Calculated properties

compound & space group & system & functional & remark & result & observed \\
\hline
NbWMo2S8 & Pmm2 & neutral W-on-Mo antisite (site 2 of 2), 24-atom cell & r2SCAN+rVV10 & - & density of states within about 0.4 eV of the Fermi level 0.220 states/eV per atom & - \\
(11-20) MgSnN$_{2}$ surface & P3m1, trigonal & film thickness 6.8 Å & LAK & - & calculated band gap 0.85 eV & bulk MgSnN2 (alloy, Fm-3m): band gap = 2.3 eV \\
(1 0 0) Li$_{3}$Mg$_{2}$ surface & C2/m, monoclinic & film thickness 21.6 Å & PBE & - & work function 3.59 eV & - \\
(0 0 1) CrB-type CaSi surface & - & film thickness 9.7 Å & PBEsol & - & mean distance to the nearest neighbour 2.730 Å; distance between the film's outermost nuclei 8.189 Å; shortest distance between two atoms 2.368 Å & - \\
(1 1 0) ordered Mg$_{0.75}$Zn$_{0.25}$O surface & P4/mmm, tetragonal & film thickness 6.3 Å & PBEsol & - & calculated smallest direct gap 2.955 eV & - \\
Ti2SiGe & - & (100) film, about 7 Å thick (on the ordered crystal's own axes) & LDA & - & density of states within about 0.2 eV of the Fermi level 0.730 states/eV per atom & - \\
In3Ga3As4PSb & Pm & - & PBE & - & mean distance from As to its 4 nearest neighbours 2.597 Å; mean distance from P to its 4 nearest neighbours 2.537 Å & - \\
(0 0 1) BiPO$_{4}$ surface & Cmcm, orthorhombic & film thickness 14.4 Å & HSE06@PBE & - & electron affinity 3.02 eV & - \\
SrCaN & P2/m, monoclinic & - & PBEsol & - & formation energy -0.74 eV per atom & - \\
GaAlO3 & R-3 & - & HSE06@PBE & - & calculated smallest direct gap 5.560 eV & GaAlO3 (alloy, R-3c): band gap = 6.45 eV (film, XPS energy-loss onset) \\
(0 1 0) Zn$_{3}$STe$_{2}$ surface & Cm, monoclinic & film thickness 18.9 Å & GLLB-SC & - & calculated band gap 1.99 eV & - \\
ZrMoS$_{4}$ & P-6m2, hexagonal & - & PBE & - & density of states within about 0.4 eV of the Fermi level 0.171 states/eV per atom & - \\
NbMo$_{2}$Al & Ama2, orthorhombic & Ti incorporated on the Nb sublattice, with 25% titanium & PBE & - & density of states within about 0.4 eV of the Fermi level 0.722 states/eV per atom & - \\
InGaZnO$_{4}$ & R3m, rhombohedral & neutral Zn vacancy, calculated in a cell of 28 atoms & PBEsol & - & net spin moment of the cell 2 μB; largest spin moment on one atom 0.406 μB & - \\
Hg$_{2}$Sb$_{2}$Te$_{5}$ & P-3m1, trigonal & neutral antisite Hg on the Te sublattice (next to 6 Hg), calculated in a cell of 36 atoms & LDA & - & density of states within about 0.4 eV of the Fermi level 0.337 states/eV per atom & - \\
MoSSe & P-6m2, hexagonal & neutral S vacancy, calculated in a cell of 24 atoms & revPBE & - & calculated gap between filled and empty levels 0.044 eV & - \\
ordered MoSe$_{0.5}$Te$_{1.5}$ & P2$_{1}$/m, monoclinic & - & r2SCAN+D3(BJ) & - & density of states within about 0.4 eV of the Fermi level 0.298 states/eV per atom & - \\
(11-20) Ni$_{2}$H surface & R-3m, rhombohedral & film thickness 6.4 Å & PBE & - & magnetic moment 0.27 μB per atom & - \\
(0 0 1) baddeleyite TiO$_{2}$ surface & - & film thickness 7.4 Å & PBEsol & doubtful: the cells may differ in a second way, such as a distortion that only some of them made, so their differences needn't come from the stated change & electron affinity 4.84 eV & TiO2 (phase not stated): electron affinity = 3.9 eV \\
Ba$_{2}$TiMnO$_{6}$ & P4/mmm, tetragonal & - & PBE & not the ground state; doubtful & density of states within about 0.4 eV of the Fermi level 0.090 states/eV per atom; spin polarisation near the Fermi level 72.64 % & - \\
TlAs & F-43m & (110) surface, 13.5 Å film & r²SCAN & - & electron affinity 4.73 eV & - \\
NbW2MoSe8 & Pmm2 & - & LDA & - & density of states within about 0.4 eV of the Fermi level 0.264 states/eV per atom & - \\
TiWO5 & Pmn21 & (100) surface, 5.7 Å film & r²SCAN & - & surface energy 0.73 J/m² & - \\
Co & Fm-3m & - & r²SCAN & - & density of states within about 0.4 eV of the Fermi level 0.751 states/eV per atom; spin polarisation near the Fermi level -66.99 %; largest spin moment on one atom 1.917 μB & Co (cubic close-packed (fcc), nanocrystalline, Fm-3m): ordered moment = 1.8 μB (film, 21.6 nm, for Co, 300 K, SQUID magnetometry) \\
Te & Cmmm & (100) surface, 9.0 Å film & PBEsol & - & mean distance to the nearest neighbour 3.087 Å; distance between the film's outermost nuclei 6.405 Å; shortest distance between two atoms 3.087 Å & - \\
ordered Hf$_{0.2}$Zr$_{0.8}$O$_{2}$ & I4/m, tetragonal & - & PBE & doubtful & hole mass (harmonic mean over directions) 0.701 m_e & - \\
RuNiSi4 & P4/mmm & - & PBEsol & - & lattice constant a 3.844 Å; lattice constant c 5.636 Å; density 5.425 g/cm³; mean distance to the nearest neighbour 2.354 Å; shortest distance between two atoms 2.339 Å & - \\
WHfO$_{4}$ & Pmmm, orthorhombic & - & PET-MAD-S 1.6 (machine-learned potential) & - & shear modulus (Hill average) 86.29 GPa; Young's modulus (Hill average) 232.0 GPa; highest zone-centre vibration of the computed cell 786.9 cm⁻¹; Poisson's ratio (Hill average) 0.344; longitudinal speed of sound in a polycrystal 6.053 km/s; transverse speed of sound in a polycrystal 2.951 km/s & - \\
NaLiNb2O6 & R3 & N substituting for O (4-fold site), 1 in 24 & PBEsol & - & substitution energy 5.32 eV & - \\
GeC & P6$_{3}$/mmc, hexagonal & 2D sheet, 1L & HSE06@PBE & - & electron affinity 2.40 eV & - \\
L12 Ni3Fe & Pm-3m & (111) surface, 8.2 Å film & vdW-DF-cx & - & calculated band gap 0.00 eV & - \\
SnP3 & R-3m & neutral P vacancy, 32-atom cell & LAK & doubtful: the average over energy may be far from the value at the Fermi level itself, and can even change the other way & density of states within about 0.4 eV of the Fermi level 0.199 states/eV per atom & - \\